Computed values

| Compound | Space group | Method | Volume [Å³/atom] | experiment |
|---|---|---|---|---|
| Nowotny chimney-ladder Tc₄Si₇ | - | DFT-r2SCAN | 13.5 | - |
| rhombohedral Cs₅Rb₃F₈ | R3̄m | DFT-r2SCAN | 25.4 | - |
| MgFeTeO6 | P312 | r2SCAN+U | 11.0 | - |
| orthorhombic MnPd₁₄Ge | Amm2 | DFT-r2SCAN | 14.9 | - |
| tetragonal Na₂Li₂TiS₄ | I4̄2m | DFT-r2SCAN | 24.3 | - |
| tetragonal Ni₆GaSi | P4/mmm | DFT-r2SCAN | 10.7 | - |
| orthorhombic MoPd₅ | Cmmm | DFT-r2SCAN | 14.9 | - |
| monoclinic Au₈Ga₂Si | C2/m | DFT-r2SCAN | 18.0 | - |
| monoclinic Tl₂NpI₄Br₂ | C2/m | r2SCAN+U | 41.7 | - |
| hexagonal CaRuB | P6̄m2 | DFT-r2SCAN | 16.4 | - |
| cubic ScHfRuIr | F4̄3m | DFT-r2SCAN | 16.7 | - |
| monoclinic K₂TlAcO₄ | P2/m | DFT-r2SCAN | 17.9 | - |
| monoclinic Ba₈Pd₂Cu | C2/m | r2SCAN+rVV10 | 48.2 | - |
| Ba4ZnBi8 | Pmm2 | r2SCAN+rVV10 | 34.9 | - |
| Sn2P2Se6 | Pc | r2SCAN+rVV10 | 26.2 | Sn2P2Se6 (P21/c): volume = 25.25 Å³/atom (diffraction) |
| tetragonal ZrPtAu | I4mm | DFT-r2SCAN | 18.1 | - |